In8P3NAs4 in R3m by GGA-PBEsol → calculated band gap 0.00 eV
LaOF in F-43m by GW (G₀W₀@PBE) → calculated band gap 7.25 eV
AlScN2 in Pmmn by mBJ → calculated band gap 1.85 eV
AlGa3O6 in Cm, biaxial ε∥ = +1%, (100) plane by GLLB-SC → calculated band gap 4.69 eV; vs experimental value: Al0.5Ga1.5O3 (alloy, monoclinic beta, C2/m): band gap 5.15 eV (film, XPS energy loss onset)
Ta2MoTiSi4 in Pmm2 by optB88-vdW → calculated band gap 0.00 eV
ferroelectric orthorhombic ZrO2, +2.25% strain along [001], no Poisson relaxation by GGA-PBEsol → calculated band gap 3.63 eV; vs experimental value: unstrained ZrO2 (phase not stated): band gap 5.8 eV (indirect)
ZrHfO4 in P-4m2, biaxial ε∥ = +0.8%, (001) plane by GGA-PBE → calculated band gap 4.11 eV
SnGe in C2/m, biaxially strained by +2.25% in the (001) plane, cell otherwise fixed by GGA-PBEsol → calculated band gap 0.00 eV
SnGeSiN4 in Pm by HSE06@PBE → calculated band gap 3.10 eV
3R-RhCuO2, +2.25% shear, axes [0001] and [1-100] by LDA (VWN) → calculated band gap 0.65 eV; vs experimental value: unstrained RhCuO2 (3-layer polytype, R-3m): band gap 1.9 eV (powder, absorption edge in diffuse reflectance)
ZnSiN2 in R-3m by GLLB-SC → calculated band gap 3.95 eV
Mg3CdZn4O8 in Pm by r²SCANh → calculated band gap 2.22 eV
MoW2O9 in Cmmm, biaxial ε∥ = -4.5%, (001) plane by HSE06@PBE → calculated band gap 1.89 eV
HfGeO4 in I41/a, +3% biaxial strain in the (001) plane by HSE06@PBE → calculated band gap 5.65 eV
Al2GaB3N6 in Cm, uniaxial strain ε = +3% along [100] by GGA-PBE → calculated band gap 3.84 eV
CrMoO6 in P4/mmm by GGA-PBEsol → calculated band gap 0.00 eV